Simulation summary

rigid-ion Morse (force field) run on Ba2ZrTiO6 (P4/mmm), +0.75% uniaxial strain parallel to [110] finished: energy relative to the unstrained cell = 0.591 meV/atom, uniaxial stress, positive in tension = 1.819 GPa
PBE run on baddeleyite-type TaNO, +0.75% uniaxial strain parallel to [100] (remark: doubtful) finished: hole mass (harmonic mean over directions) = 1.184 m_e
PBE run on G-phase Mn6Ni16Si7 finished: lattice constant a = 11.07 Å; vs expt.: a = 11.15 Å (Mg6Cu16Si7-type cubic G-phase, 298 K, neutron powder diffraction)
PBE run on Ga4Al4N5P3 (Pm), -2.25% uniaxial strain parallel to [001] finished: theoretical band gap = 0.00 eV
GFN1-xTB (tight binding) run on Ge7C (P3m1) finished: volume = 21.5 Å³ per atom
PET-OMat-S (machine-learned potential) run on Al2Pb (Fm-3m) finished: lowest optical phonon at the zone centre (negative if imaginary) = 129.4 cm⁻¹
PBE+D3 run on SbB5N6 (R32) finished: theoretical band gap = 0.00 eV
PET-OMat-S (machine-learned potential) run on GeSSe, sheet finished: lowest optical phonon at the zone centre (negative if imaginary) = 127.0 cm⁻¹
r²SCAN run on La3Ta2N3O4 (I-4m2), -1.5% uniaxial strain parallel to [110] finished: mean transverse strain = 0.514 %
LDA run on ordered InP0.25As0.75 (Pmm2) finished: volume = 26.5 Å³ per atom
PBEsol run on K2ZnC2O6 (R-3m) (remark: doubtful) finished: hole mass (harmonic mean over directions) = 1.670 m_e
PBE+U run on MnFeBO4 (Pnma) finished: magnetic moment = 0.00 μB per atom